Relaxed structures from a DFT study of C on O's site in GeO2 (P42/mnm)

They can include metastable forms and reference structures, such as a clean host or a free molecule. Learned potentials proposed many of the starting structures, and made any amorphous part.

A periodic cell (CGe78O155, charge +2), relaxed in r2SCAN with forces of up to 0.25 eV/Å left:
234
Lattice="0 13.235 2.8701 -13.235 0 2.8701 8.8233 4.4117 11.4803" pbc="T T T"
O -5.239 0.872 1.432
Ge -2.216 2.285 1.44
O -0.861 5.259 1.442
O -0.586 0.979 1.566
O -2.983 1.312 2.843
O -7.477 1.342 2.866
O -10.285 2.948 2.893
O -5.767 3.067 2.861
O -1.357 3.088 2.892
Ge -8.836 4.395 2.878
Ge -4.419 4.42 2.867
Ge 0.008 4.421 2.893
O -3.064 5.758 2.865
O 1.342 5.772 2.871
O -5.764 7.466 2.879
O -1.343 7.482 2.865
Ge -4.425 8.81 2.873
Ge -0.004 8.833 2.868
O -3.073 10.162 2.87
O 1.345 1.349 3.091
C -12.497 0.717 3.765
O -9.702 0.835 4.327
Ge -6.612 2.203 4.3
Ge -2.212 2.215 4.322
O -12.397 3.528 4.328
O -7.993 3.523 4.293
O -3.565 3.54 4.287
O 0.872 3.583 4.336
O -9.709 5.237 4.297
O -5.276 5.267 4.294
O -0.859 5.283 4.311
Ge -11.029 6.618 4.31
Ge -6.63 6.6 4.305
Ge -2.203 6.622 4.297
Ge 2.21 6.619 4.309
O -7.964 7.957 4.302
O -3.553 7.968 4.304
O 0.876 8.002 4.299
O -9.682 9.666 4.318
O -5.269 9.685 4.309
O -0.869 9.697 4.301
Ge -6.619 11.033 4.312
Ge -2.245 10.989 4.335
O -3.542 12.363 4.304
Ge -11.114 2.118 4.405
Ge 2.237 2.232 4.383
O 0.997 12.648 4.445
O -5.767 3.067 5.728
O -1.348 3.071 5.749
Ge -8.843 4.388 5.739
Ge -4.412 4.41 5.715
O -7.494 5.746 5.731
O -3.063 5.76 5.723
O 1.343 5.784 5.745
O -10.161 7.467 5.74
O -5.771 7.47 5.729
O -1.341 7.49 5.727
O 3.073 7.482 5.735
Ge -8.804 8.804 5.74
Ge -4.425 8.812 5.74
Ge 0.004 8.839 5.735
O -7.481 10.176 5.741
O 1.318 10.254 5.712
O -10.201 11.921 5.725
O -5.761 11.898 5.738
O -1.335 11.899 5.736
Ge -4.398 13.234 5.739
O -10.183 3.047 5.756
O 3.08 3.072 5.789
Ge 0.003 4.424 5.75
O -3.067 10.167 5.765
O -11.936 10.273 5.754
Ge -8.817 13.247 5.756
Ge -0.012 13.223 5.935
O -3.551 3.55 7.141
O -5.277 5.273 7.137
Ge -2.201 6.625 7.147
Ge -6.618 2.203 7.166
Ge -2.204 2.205 7.175
O -7.972 3.545 7.174
O 0.867 3.564 7.187
O 5.28 3.561 7.175
O -9.691 5.26 7.175
O -0.855 5.279 7.175
O 3.553 5.277 7.174
Ge -6.624 6.612 7.161
Ge 2.212 6.627 7.174
O -7.961 7.963 7.173
O -3.558 7.962 7.166
O 0.878 7.996 7.163
O -9.674 9.671 7.165
O -5.274 9.683 7.169
O -0.845 9.701 7.171
O 3.546 9.675 7.167
Ge -10.948 11.02 7.179
Ge -6.614 11.032 7.176
Ge -2.199 11.033 7.197
Ge 2.222 11.024 7.19
O -7.971 12.373 7.179
O -3.542 12.381 7.175
O -5.247 14.104 7.163
O 0.857 12.347 7.276
O -0.888 14.087 7.276
Ge -4.414 4.41 8.538
O -5.756 3.067 8.589
O -1.339 3.061 8.605
O 3.071 3.069 8.633
Ge -8.817 4.419 8.612
Ge 0.007 4.414 8.608
Ge 4.411 4.418 8.604
O -7.481 5.764 8.596
O -3.064 5.759 8.571
O 1.351 5.769 8.611
O 5.742 5.779 8.59
O -5.767 7.482 8.592
O -1.339 7.488 8.58
O 3.072 7.478 8.612
Ge -8.812 8.819 8.611
Ge -4.415 8.824 8.601
Ge 0.011 8.834 8.605
Ge 4.406 8.829 8.605
O -7.476 10.171 8.608
O -3.062 10.163 8.613
O 1.365 10.166 8.62
O -10.138 11.873 8.632
O -5.755 11.887 8.607
O -1.348 11.889 8.634
O 3.078 11.883 8.622
Ge -8.809 13.238 8.633
Ge -4.409 13.233 8.613
Ge 4.425 13.232 8.624
O -7.468 14.575 8.602
O -3.073 14.587 8.617
Ge 0.008 13.239 8.695
O 1.353 14.588 8.671
O -3.534 3.552 9.962
O 0.862 3.56 10.049
O -5.271 5.29 9.962
O -0.861 5.274 10.038
Ge -6.631 6.634 10.023
Ge -2.205 6.619 9.978
Ge 2.206 6.62 10.043
Ge 6.579 6.65 10.021
O -7.967 7.971 10.043
O -3.556 7.955 10.034
O 0.875 7.975 10.038
O -5.267 9.68 10.039
O -0.842 9.697 10.039
O 3.554 9.684 10.044
Ge -6.612 11.025 10.046
Ge 2.216 11.033 10.05
O -5.272 14.088 10.042
O 3.58 5.285 10.058
O 5.256 7.965 10.055
Ge -2.209 11.021 10.053
O -7.949 12.371 10.057
O -3.554 12.367 10.05
O 0.866 12.365 10.09
O 5.274 12.364 10.053
O -9.653 14.098 10.076
O -0.864 14.088 10.089
O 3.554 14.086 10.059
Ge 2.208 15.44 10.086
Ge -4.4 4.422 11.31
O -1.309 7.516 11.386
Ge -0.008 4.406 11.473
Ge 4.422 4.405 11.482
O 5.86 5.71 11.497
O -3.039 5.782 11.456
O 1.338 5.758 11.486
O 7.508 7.443 11.468
O -5.772 7.487 11.463
O 3.053 7.483 11.484
Ge -4.418 8.813 11.47
Ge 4.395 8.841 11.477
Ge 0.036 8.856 11.465
O -3.06 10.141 11.489
O -7.47 10.157 11.483
O 1.36 10.17 11.494
O 5.766 10.161 11.48
O -5.752 11.872 11.484
O -1.344 11.867 11.496
O 3.067 11.877 11.492
Ge -4.413 13.229 11.477
Ge 0.002 13.226 11.51
Ge 4.399 13.218 11.482
O -7.466 14.58 11.48
O -3.064 14.576 11.474
O 1.347 14.58 11.51
O 5.745 14.565 11.45
O -5.301 5.296 12.722
Ge -2.09 6.733 12.784
O -0.929 5.266 12.929
Ge 2.207 6.613 12.913
O -3.559 7.89 12.93
O 0.816 7.935 12.92
O 5.257 7.969 12.905
O -0.884 9.635 12.924
O -5.256 9.653 12.921
O 3.551 9.684 12.918
Ge -6.613 11.022 12.914
Ge -2.212 11.023 12.92
Ge 2.207 11.03 12.928
Ge 6.619 11.028 12.913
O -3.554 12.364 12.913
O 0.861 12.367 12.933
O 5.272 12.376 12.917
O -5.267 14.091 12.91
O -0.856 14.08 12.928
O 3.554 14.091 12.924
O 7.963 14.104 12.906
Ge -6.615 15.443 12.895
Ge -2.192 15.423 12.896
Ge 2.205 15.441 12.932
Ge 6.56 15.382 12.873
O 5.284 16.788 12.911
O 1.336 10.154 14.347
Ge -4.41 13.231 14.34
O -3.048 14.562 14.33
O -5.762 16.294 14.33
O -1.336 16.286 14.335
O 7.438 16.259 14.34
Ge -4.4 8.825 14.367
O -3.067 10.162 14.357
O -5.75 11.877 14.351
O -1.345 11.874 14.355
Ge 0.004 13.225 14.358
O 1.341 14.587 14.365
O 3.064 16.307 14.361
O -3.531 16.756 15.591
O -3.54 12.403 15.791
Ge -2.175 15.404 15.761
O 0.836 16.802 15.791
Ge -4.595 17.466 16.817

A periodic cell (CGe78O155, charge +1, atomic moments summing to 0.7 μB), relaxed in r2SCAN with forces of up to 0.13 eV/Å left:
234
Lattice="0 13.235 2.8701 -13.235 0 2.8701 8.8233 4.4117 11.4803" pbc="T T T"
O -5.272 0.858 1.435
Ge -2.221 2.209 1.438
O -0.855 5.265 1.436
O -0.893 0.839 1.455
O -7.479 1.353 2.868
O -3.074 1.354 2.873
O 1.359 1.361 2.861
O -10.136 3.1 2.87
O -5.759 3.067 2.868
O -1.343 3.06 2.866
Ge -8.791 4.444 2.87
Ge -4.411 4.415 2.869
Ge -0.007 4.408 2.874
O 1.351 5.744 2.862
O -7.462 5.773 2.869
O -3.062 5.758 2.865
O -1.347 7.472 2.865
Ge -4.415 8.819 2.869
Ge -0.004 8.818 2.868
O -3.076 10.158 2.87
O -1.39 11.845 2.87
Ge -0.107 13.128 2.893
O -9.704 0.865 4.275
Ge -6.613 2.209 4.304
Ge -2.209 2.207 4.307
Ge 2.203 2.204 4.322
O -12.372 3.532 4.276
O -7.955 3.564 4.309
O -3.553 3.555 4.302
O 0.86 3.552 4.3
O -9.671 5.28 4.309
O -5.268 5.273 4.304
O -0.858 5.268 4.303
Ge -11.026 6.621 4.305
Ge -6.605 6.628 4.307
Ge -2.206 6.617 4.301
Ge 2.207 6.616 4.304
O -7.961 7.966 4.305
O -3.553 7.963 4.304
O 0.858 7.962 4.3
O -9.677 9.68 4.307
O -5.269 9.679 4.307
O -0.862 9.679 4.304
Ge -6.611 11.021 4.306
Ge -2.235 11.001 4.323
O 0.839 12.343 4.325
O -3.557 12.372 4.307
Ge -10.95 2.286 4.354
O -7.493 1.352 5.731
O -5.758 3.063 5.739
O -1.346 3.064 5.738
O 3.065 3.066 5.742
Ge -8.793 4.442 5.747
Ge -4.409 4.412 5.739
Ge 0 4.413 5.741
O -7.462 5.773 5.742
O -3.063 5.758 5.734
O 1.349 5.758 5.737
O -10.173 7.477 5.74
O -5.755 7.479 5.744
O -1.346 7.475 5.734
O 3.064 7.477 5.738
Ge -8.819 8.819 5.742
Ge -4.413 8.816 5.742
Ge 0 8.82 5.739
O -11.89 10.172 5.736
O -7.48 10.176 5.741
O 1.353 10.162 5.74
O -10.181 11.905 5.739
O -5.765 11.891 5.741
O -1.356 11.881 5.739
Ge -8.795 13.223 5.733
Ge -4.415 13.235 5.743
O -10.145 3.092 5.772
O -3.072 10.162 5.754
Ge -0.001 13.235 5.751
Ge -6.618 2.207 7.172
Ge -2.206 2.207 7.174
O -7.956 3.562 7.177
O -3.553 3.552 7.172
O 0.86 3.554 7.173
O 5.273 3.556 7.177
O -9.672 5.279 7.177
O -5.268 5.271 7.173
O -0.857 5.271 7.172
O 3.555 5.272 7.176
Ge -6.609 6.622 7.182
Ge -2.204 6.618 7.165
Ge 2.207 6.619 7.174
O -7.96 7.966 7.177
O -3.552 7.962 7.175
O 0.859 7.964 7.174
O -9.678 9.683 7.172
O -5.27 9.68 7.175
O -0.857 9.682 7.173
O 3.555 9.685 7.172
Ge -11.026 11.015 7.176
Ge -6.612 11.024 7.177
Ge -2.204 11.031 7.181
Ge 2.206 11.029 7.173
O -7.971 12.381 7.177
O -3.556 12.376 7.175
O 0.861 12.382 7.176
O -5.275 14.093 7.176
O -0.855 14.098 7.176
O -5.756 3.065 8.607
O -1.347 3.066 8.61
O 3.065 3.065 8.612
Ge -8.819 4.415 8.613
Ge -4.411 4.41 8.605
Ge 0.002 4.412 8.605
Ge 4.409 4.411 8.611
O -7.471 5.762 8.613
O -3.063 5.757 8.598
O 1.349 5.76 8.609
O 5.76 5.76 8.613
O -5.755 7.478 8.615
O -1.346 7.477 8.603
O 3.067 7.476 8.609
Ge -8.822 8.821 8.611
Ge -4.409 8.826 8.607
Ge 0.004 8.827 8.606
Ge 4.409 8.827 8.607
O -7.478 10.174 8.609
O -3.062 10.172 8.612
O 1.35 10.175 8.607
O -10.176 11.895 8.604
O -5.762 11.89 8.609
O -1.348 11.891 8.612
O 3.066 11.893 8.603
Ge -8.827 13.23 8.614
Ge -4.412 13.236 8.61
Ge -0.003 13.235 8.614
Ge 4.412 13.239 8.61
O -3.064 14.582 8.61
O 1.346 14.583 8.615
O -3.551 3.555 10.044
O 0.859 3.552 10.041
O -5.267 5.272 10.044
O -0.856 5.272 10.042
O 3.552 5.27 10.047
Ge -6.617 6.619 10.047
Ge -2.207 6.615 10.021
Ge 2.206 6.619 10.042
Ge 6.603 6.63 10.045
O -7.962 7.967 10.047
O -3.55 7.967 10.044
O 0.867 7.973 10.041
O 5.271 7.971 10.046
O -5.27 9.683 10.041
O -0.85 9.691 10.042
O 3.554 9.687 10.043
Ge -6.618 11.031 10.044
Ge -2.205 11.03 10.046
Ge 2.21 11.038 10.038
O -7.967 12.38 10.044
O -3.555 12.375 10.046
O 0.859 12.379 10.045
O 5.268 12.378 10.043
O -9.684 14.098 10.04
O -5.274 14.093 10.043
O -0.859 14.095 10.046
O 3.551 14.095 10.042
Ge 2.206 15.443 10.05
O -1.323 7.5 11.445
Ge -4.404 4.419 11.471
Ge 0.003 4.405 11.469
Ge 4.406 4.407 11.481
O -3.05 5.771 11.463
O 1.339 5.762 11.482
O 5.76 5.756 11.479
O -5.753 7.474 11.484
O 3.066 7.476 11.478
O 7.492 7.465 11.481
Ge -4.417 8.826 11.469
Ge 4.408 8.829 11.478
Ge 0.027 8.851 11.473
O -7.476 10.172 11.478
O -3.061 10.162 11.484
O 1.36 10.183 11.478
O 5.764 10.168 11.477
O -5.76 11.889 11.479
O -1.348 11.89 11.48
O 3.067 11.892 11.475
Ge -4.412 13.237 11.479
Ge 0 13.238 11.48
Ge 4.406 13.234 11.476
O -7.477 14.586 11.478
O -3.065 14.584 11.48
O 1.347 14.584 11.481
O 5.753 14.577 11.466
O -5.281 5.266 12.912
O -0.861 5.274 12.926
Ge 2.21 6.621 12.912
Ge -2.134 6.688 12.863
O -3.55 7.961 12.927
O 0.866 7.975 12.911
O 5.27 7.969 12.911
O -5.272 9.683 12.907
O -0.849 9.69 12.912
O 3.555 9.687 12.914
Ge -6.624 11.037 12.911
Ge -2.203 11.034 12.914
Ge 2.216 11.041 12.911
Ge 6.612 11.034 12.911
O -3.553 12.376 12.915
O 0.861 12.378 12.914
O 5.269 12.378 12.91
O -5.27 14.095 12.915
O -0.857 14.094 12.917
O 3.553 14.094 12.913
O 7.96 14.091 12.913
Ge -6.613 15.447 12.91
Ge -2.204 15.44 12.912
Ge 2.207 15.439 12.915
Ge 6.59 15.414 12.899
O 5.269 16.784 12.916
C -3.146 5.678 14.272
Ge -4.425 8.852 14.342
O -3.06 10.168 14.35
O -5.756 11.883 14.348
O 3.069 11.892 14.349
Ge -4.412 13.234 14.348
Ge 0.005 13.235 14.349
O -1.345 11.889 14.35
O -3.063 14.583 14.351
O 1.348 14.582 14.352
O -5.759 16.299 14.359
O -1.349 16.303 14.352
O 3.062 16.297 14.352
O -3.553 12.376 15.784
Ge -2.194 15.426 15.783
O -3.557 16.777 15.782
O 0.858 16.786 15.778

A periodic cell (CGe78O155, charge +4), relaxed in r2SCAN:
234
Lattice="0 13.235 2.8701 -13.235 0 2.8701 8.8233 4.4117 11.4803" pbc="T T T"
O -5.284 0.86 1.443
O -0.805 0.885 1.431
Ge -2.263 2.256 1.44
O -0.9 5.304 1.443
O 1.449 1.087 2.935
O -3.048 1.335 2.867
O -7.55 1.361 2.889
O -5.788 3.06 2.868
O -1.362 3.071 2.869
Ge -4.438 4.433 2.868
Ge -0.075 4.475 2.905
O -3.081 5.769 2.869
O 1.334 5.75 2.865
O -1.352 7.474 2.87
Ge -0.022 8.823 2.875
O -1.349 11.821 2.908
Ge -11.01 2.726 4.213
Ge -6.617 2.202 4.307
Ge -2.25 2.239 4.318
O 0.85 3.506 4.261
O -12.507 3.604 4.293
O -7.993 3.552 4.289
O -3.583 3.558 4.295
O -9.74 5.19 4.284
O -5.286 5.27 4.307
O -0.875 5.276 4.333
Ge -11.047 6.633 4.304
Ge -6.583 6.644 4.309
Ge -2.231 6.633 4.3
Ge 2.211 6.61 4.304
O -7.948 7.962 4.291
O -3.554 7.984 4.303
O 0.88 7.992 4.292
O -9.701 9.655 4.322
O -5.265 9.686 4.315
O -0.891 9.673 4.303
Ge -6.606 11.013 4.303
Ge -2.28 10.971 4.318
O -3.554 12.376 4.307
Ge 2.258 2.216 4.362
C -11.263 0.823 4.513
O -7.518 1.351 5.724
O -10.172 3.062 5.746
O -5.781 3.064 5.738
O -1.358 3.071 5.739
Ge -4.42 4.412 5.742
Ge 0.007 4.394 5.743
Ge -8.766 4.46 5.746
O 1.35 5.746 5.727
O -7.466 5.781 5.728
O -3.078 5.761 5.726
O -10.15 7.441 5.732
O -5.749 7.477 5.747
O -1.346 7.477 5.723
O 3.078 7.457 5.735
Ge -8.783 8.779 5.726
Ge -4.415 8.81 5.747
Ge -0.011 8.82 5.726
O -7.487 10.179 5.741
O 1.303 10.252 5.682
O -10.092 11.834 5.743
O -5.774 11.891 5.742
O -1.34 11.865 5.695
Ge -8.766 13.172 5.71
Ge -4.422 13.231 5.744
O 3.076 3.077 5.759
O -3.077 10.171 5.767
O -11.934 10.279 5.782
Ge -0.161 13.235 5.84
O -12.01 12.901 7.012
Ge -2.199 6.61 7.143
O 0.879 7.993 7.148
Ge -6.619 2.202 7.178
Ge -2.213 2.209 7.18
O -7.972 3.548 7.17
O 0.861 3.543 7.17
O -3.561 3.552 7.17
O 5.284 3.563 7.186
O -9.679 5.259 7.167
O -5.276 5.265 7.174
O -0.853 5.265 7.165
O 3.561 5.272 7.18
Ge -6.595 6.614 7.188
Ge 2.208 6.613 7.17
O -7.937 7.945 7.176
O -3.546 7.962 7.172
O -9.641 9.6 7.175
O -5.268 9.672 7.178
O -0.85 9.701 7.159
O 3.541 9.665 7.155
Ge -10.874 10.905 7.175
Ge -6.596 11.005 7.18
Ge -2.216 11.015 7.201
Ge 2.191 11.016 7.175
O 0.792 12.34 7.179
O -7.962 12.388 7.185
O -3.545 12.379 7.17
O -5.281 14.088 7.173
O -0.87 14.142 7.215
O -9.865 13.912 7.301
O -5.757 3.073 8.611
O -1.35 3.066 8.613
O 3.065 3.07 8.621
Ge -8.806 4.425 8.62
Ge -4.41 4.407 8.605
Ge 0 4.41 8.599
Ge 4.412 4.413 8.617
O -7.463 5.757 8.616
O -3.064 5.754 8.578
O 1.34 5.765 8.605
O 5.782 5.751 8.628
O -5.747 7.47 8.622
O -1.332 7.482 8.567
O 3.067 7.472 8.604
Ge -8.784 8.775 8.63
Ge -4.405 8.812 8.606
Ge 0.01 8.833 8.591
Ge 4.393 8.832 8.607
O -7.481 10.171 8.613
O -3.065 10.163 8.621
O 1.349 10.181 8.603
O -10.154 11.852 8.62
O -5.763 11.883 8.611
O -1.367 11.905 8.611
O 3.053 11.908 8.591
Ge -4.413 13.232 8.615
Ge -0.002 13.229 8.645
Ge 4.416 13.247 8.637
O -3.078 14.587 8.613
O 1.359 14.574 8.604
Ge -8.748 13.161 8.684
O 0.851 3.558 10.042
O -0.867 5.273 10.034
Ge -2.196 6.621 9.962
Ge 2.201 6.623 10.037
Ge 6.575 6.666 10.05
O -3.539 7.954 10.04
O 0.882 7.993 10.024
O -5.257 9.667 10.044
O -0.842 9.71 10.022
O 3.542 9.698 10.036
Ge 2.214 11.054 10.031
O -5.285 14.089 10.042
O -3.541 3.569 10.052
O -5.25 5.279 10.053
O 3.554 5.274 10.053
Ge -6.605 6.61 10.056
O -7.949 7.955 10.067
O 5.246 7.978 10.052
Ge -6.59 11.001 10.055
Ge -2.211 11.032 10.053
O -7.938 12.355 10.094
O -3.562 12.372 10.053
O 0.857 12.382 10.057
O 5.261 12.388 10.056
O -9.654 14.096 10.052
O -0.86 14.102 10.053
O 3.547 14.106 10.051
Ge 2.204 15.442 10.066
O -1.283 7.526 11.363
Ge 0.053 8.889 11.445
Ge -4.388 4.428 11.47
Ge -0.013 4.41 11.457
Ge 4.394 4.41 11.484
O 5.783 5.746 11.49
O -3.033 5.791 11.455
O 1.308 5.776 11.487
O -5.747 7.475 11.493
O 3.054 7.476 11.478
O 7.453 7.503 11.49
Ge -4.402 8.805 11.467
Ge 4.381 8.848 11.476
O -3.054 10.141 11.494
O -7.479 10.165 11.482
O 1.366 10.207 11.477
O 5.753 10.175 11.474
O -5.753 11.882 11.488
O -1.355 11.89 11.483
O 3.07 11.91 11.47
Ge -4.417 13.24 11.484
Ge -0.01 13.244 11.491
Ge 4.401 13.255 11.485
O -7.475 14.593 11.486
O -3.074 14.589 11.485
O 1.339 14.587 11.489
O 5.758 14.591 11.465
Ge -2.084 6.733 12.722
O -5.208 5.362 12.937
Ge 2.196 6.621 12.908
O 0.863 7.985 12.897
O 5.233 7.98 12.916
O -5.276 9.681 12.879
O -0.85 9.687 12.903
O 3.535 9.699 12.914
Ge -2.211 11.04 12.915
Ge -6.642 11.051 12.911
Ge 2.223 11.077 12.903
Ge 6.583 11.058 12.912
O -3.55 12.387 12.925
O 0.853 12.387 12.919
O 5.264 12.399 12.913
O -5.27 14.106 12.921
O -0.876 14.093 12.929
O 3.547 14.106 12.919
O 7.958 14.102 12.923
Ge -2.21 15.442 12.916
Ge 2.197 15.447 12.92
Ge 6.587 15.414 12.892
Ge -6.605 15.46 12.914
O 5.287 16.795 12.93
O -0.948 5.254 12.969
O -3.545 7.895 12.97
O -1.298 7.467 14.226
Ge -4.502 8.907 14.329
Ge 0.095 8.913 14.318
O -5.758 11.886 14.347
O 3.076 11.903 14.348
Ge 4.397 13.242 14.35
O 5.74 14.583 14.339
Ge 8.614 17.579 14.302
O -3.081 10.162 14.35
O 1.374 10.216 14.35
O -1.342 11.867 14.358
Ge -4.42 13.243 14.351
Ge -0.007 13.241 14.352
O -3.089 14.622 14.373
O 1.337 14.588 14.357
O -5.739 16.32 14.384
O -1.357 16.311 14.364
O 3.061 16.299 14.355
O -3.543 12.41 15.796
Ge -2.194 15.436 15.791
O 0.865 16.802 15.755
O -3.51 16.904 15.845

A periodic cell (CGe78O155, charge +3, atomic moments summing to 0.7 μB), relaxed in r2SCAN:
234
Lattice="0 13.235 2.8701 -13.235 0 2.8701 8.8233 4.4117 11.4803" pbc="T T T"
O -5.274 0.859 1.442
O -0.791 0.897 1.432
Ge -2.248 2.257 1.433
O -0.896 5.306 1.437
O -3.039 1.341 2.865
O -7.528 1.358 2.892
O -5.771 3.059 2.868
O -1.353 3.074 2.867
Ge -4.43 4.433 2.866
Ge -0.06 4.474 2.894
O -3.076 5.772 2.871
O 1.338 5.76 2.865
O -1.346 7.48 2.872
Ge -0.013 8.83 2.875
O -1.321 11.849 2.904
Ge -11.016 2.699 4.163
Ge -6.612 2.208 4.308
Ge -2.238 2.24 4.315
Ge 2.268 2.225 4.347
O 0.856 3.514 4.261
O -12.498 3.614 4.277
O -7.961 3.569 4.303
O -3.572 3.562 4.294
O -9.712 5.233 4.296
O -5.277 5.272 4.307
O -0.867 5.277 4.328
Ge -11.036 6.639 4.303
Ge -6.582 6.642 4.306
Ge -2.22 6.633 4.304
Ge 2.214 6.616 4.304
O -7.946 7.964 4.29
O -3.544 7.985 4.301
O 0.879 7.992 4.297
O -9.689 9.662 4.319
O -5.252 9.684 4.312
O -0.884 9.676 4.304
Ge -6.59 11.01 4.298
Ge -2.258 10.988 4.308
O -3.542 12.382 4.304
C -11.24 0.82 4.551
O -10.183 3.067 5.721
O -5.766 3.061 5.74
O -1.349 3.074 5.737
Ge -4.413 4.414 5.741
Ge 0.013 4.397 5.742
Ge -8.772 4.458 5.742
O -7.46 5.783 5.732
O -3.07 5.763 5.73
O 1.352 5.751 5.727
O -10.153 7.459 5.737
O -5.741 7.482 5.743
O -1.342 7.477 5.732
O 3.079 7.462 5.737
Ge -8.779 8.785 5.725
Ge -4.402 8.813 5.747
Ge -0.007 8.822 5.731
O -7.469 10.171 5.741
O 1.309 10.251 5.686
O -10.087 11.832 5.743
O -5.753 11.883 5.742
O -1.33 11.867 5.698
Ge -8.744 13.161 5.694
Ge -4.412 13.234 5.742
O 3.08 3.079 5.754
O -3.065 10.178 5.76
O -11.924 10.275 5.782
Ge -0.147 13.235 5.834
O 1.467 14.307 5.84
O -11.995 12.905 7.038
Ge -6.616 2.204 7.177
Ge -2.206 2.211 7.178
O -7.973 3.549 7.168
O 0.867 3.546 7.17
O -3.552 3.553 7.167
O 5.286 3.563 7.179
O -9.678 5.262 7.167
O -5.269 5.269 7.17
O -0.848 5.267 7.165
O 3.562 5.275 7.176
Ge -6.592 6.617 7.183
Ge -2.197 6.607 7.161
Ge 2.209 6.615 7.172
O -7.934 7.949 7.175
O -3.537 7.964 7.171
O 0.877 7.991 7.157
O -9.634 9.608 7.176
O -5.257 9.673 7.178
O -0.848 9.696 7.166
O 3.54 9.663 7.157
Ge -10.87 10.913 7.176
Ge -6.587 11.005 7.178
Ge -2.209 11.017 7.202
Ge 2.193 11.013 7.183
O 0.792 12.33 7.183
O -7.951 12.383 7.181
O -3.533 12.384 7.169
O -5.27 14.091 7.173
O -0.863 14.138 7.213
O -9.848 13.901 7.313
O -5.757 3.072 8.604
O -1.343 3.067 8.609
O 3.074 3.07 8.615
Ge -8.803 4.428 8.617
Ge -4.403 4.41 8.599
Ge 0.003 4.413 8.603
Ge 4.418 4.415 8.611
O -7.466 5.764 8.609
O -3.058 5.757 8.591
O 1.349 5.763 8.605
O 5.772 5.76 8.618
O -5.744 7.474 8.617
O -1.332 7.477 8.586
O 3.065 7.478 8.607
Ge -8.782 8.781 8.628
Ge -4.395 8.811 8.609
Ge 0.004 8.825 8.607
Ge 4.398 8.835 8.608
O -7.475 10.173 8.612
O -3.064 10.17 8.618
O 1.346 10.17 8.611
O -10.145 11.845 8.628
O -5.758 11.886 8.609
O -1.354 11.902 8.614
O 3.052 11.902 8.599
Ge -4.406 13.235 8.614
Ge 0.008 13.232 8.644
Ge 4.413 13.245 8.637
O -7.505 14.583 8.596
O -3.07 14.591 8.61
O 1.369 14.579 8.597
Ge -8.74 13.162 8.68
O -3.551 3.545 10.034
O 0.864 3.555 10.039
O -5.272 5.264 10.033
O -0.853 5.272 10.037
O 3.561 5.274 10.047
Ge -6.603 6.613 10.049
Ge -2.19 6.624 10.007
Ge 2.206 6.622 10.041
Ge 6.583 6.666 10.04
O -3.537 7.969 10.042
O 0.859 7.967 10.04
O 5.253 7.983 10.048
O -5.259 9.675 10.037
O -0.862 9.684 10.04
O 3.544 9.696 10.038
Ge 2.205 11.039 10.042
O -3.555 12.379 10.047
O -5.278 14.093 10.04
O -0.851 14.107 10.048
O -7.951 7.959 10.063
Ge -6.589 11.008 10.054
Ge -2.206 11.035 10.052
O -7.937 12.356 10.093
O 0.864 12.382 10.056
O 5.26 12.39 10.056
O -9.641 14.099 10.053
O 3.549 14.107 10.051
Ge 2.207 15.444 10.062
Ge -4.395 4.418 11.447
Ge 8.66 4.388 11.414
O -3.073 5.754 11.409
Ge 0.005 4.41 11.46
Ge 4.405 4.415 11.48
O 1.339 5.765 11.484
O 5.783 5.754 11.486
O -5.754 7.482 11.48
O -1.344 7.463 11.472
O 3.07 7.476 11.476
O 7.456 7.503 11.48
Ge -4.406 8.827 11.468
Ge 0.004 8.833 11.468
Ge 4.389 8.848 11.475
O -7.486 10.176 11.477
O -3.063 10.174 11.485
O 1.349 10.186 11.475
O 5.747 10.187 11.477
O -5.757 11.895 11.482
O -1.349 11.9 11.479
O 3.069 11.904 11.472
Ge -4.412 13.24 11.481
Ge -0.004 13.244 11.488
Ge 4.402 13.255 11.486
O -7.474 14.589 11.484
O -3.063 14.584 11.478
O 1.346 14.586 11.485
O 5.762 14.592 11.469
Ge -2.229 6.596 12.849
O -0.865 5.215 12.947
O -5.239 5.341 12.905
Ge 2.202 6.624 12.907
O -3.578 7.994 12.937
O 0.889 7.995 12.9
O 5.247 7.985 12.916
O -5.304 9.715 12.877
O -0.841 9.707 12.905
O 3.539 9.696 12.914
Ge -2.204 11.042 12.912
Ge -6.642 11.058 12.909
Ge 2.212 11.06 12.898
Ge 6.59 11.06 12.913
O -3.547 12.391 12.922
O 0.858 12.386 12.915
O 5.269 12.399 12.914
O -5.266 14.109 12.916
O -0.865 14.098 12.922
O 3.554 14.106 12.918
O 7.967 14.109 12.923
Ge -2.204 15.441 12.911
Ge 2.206 15.447 12.916
Ge 6.602 15.427 12.894
Ge -6.605 15.455 12.91
O 5.297 16.8 12.925
O -1.234 7.516 14.247
Ge -4.501 8.918 14.308
Ge 0.084 8.902 14.325
O 3.079 11.9 14.344
Ge -4.416 13.246 14.347
Ge 0 13.243 14.346
Ge 4.405 13.24 14.347
O 5.754 14.59 14.338
O 3.081 16.294 14.348
O -3.08 10.184 14.353
O 1.374 10.212 14.352
O -5.763 11.9 14.351
O -1.341 11.884 14.354
O -3.079 14.613 14.367
O 1.354 14.579 14.351
O -5.739 16.313 14.37
O -1.347 16.302 14.355
O 0.9 16.773 15.75
O -3.54 12.414 15.797
Ge -2.19 15.442 15.785
O -3.514 16.881 15.822
